orthorhombic GaNi₃Pt₂ (Cmmm, No. 65), at the lattice parameters of Ni₃Cu₂Ga / DFT (PBEsol) / DOS within ~0.2 eV of EF 0.857 states/eV per atom
tetragonal CHf₂N (P4/nmm, No. 129) / PET-OMat-S (machine-learned potential) / average volume per atom 12.1 A^3/atom
trigonal BBrO₃Sn₂ (P321, No. 150) / AM05 / elastic constant C13 14.39 GPa / elastic constant C33 34.16 GPa / elastic constant C44 13.36 GPa / VRH Poisson's ratio 0.300 / speed of sound (longitudinal, polycrystalline) 3.404 km s⁻¹ / polycrystalline transverse sound velocity 1.818 km s⁻¹
tetragonal Br₂Ca₃Fe₂O₅ (I4/mmm, No. 139) / MACE-MPA-0 (machine-learned potential) (remark: without LO-TO splitting) / highest Γ-point phonon frequency 677 cm-1
Al2Ti2O7 (C2/c) / r2SCAN meta-GGA / effective mass of electrons 2.64 m_0
RbKCdO2 (I4mm) / WC / effective mass of electrons 0.65 m_0
orthorhombic O₇Sr₂Ta₂ (Cmc2₁, No. 36) / HSE06 hybrid DFT / theoretical smallest direct gap 4.403 eV [lab value: O7Sr2Ta2 (Cmcm): band gap 4.5 eV]
triclinic C₆H₁₄N₄O₄S₂ (P1̄, No. 2) / r2SCAN+D3(BJ)-ATM / average volume per atom 10.1 A^3/atom [lab value: volume 10.85 Å³/atom (300 K, diffraction)]
tetragonal CrO₆Sn₂ (P4₂/mnm, No. 136), -2.4% axial strain in the [110] direction / HSE06 hybrid DFT / theoretical electronic band gap 2.21 eV
monoclinic GeS₃Sr₂ (C2/c, No. 15) / HSE06 hybrid DFT / theoretical electronic band gap 3.11 eV
α-B₂O₃, +3% axial strain in the [0001] direction / DFT (PBEsol) / energy relative to the unstrained structure 0.645 meV per atom / axial stress under uniaxial loading (tensile positive) 1.285 GPa
tetragonal Co₄GaMg₃ (P4/mmm, No. 123) / DFT (PBEsol) / average volume per atom 12.9 A^3/atom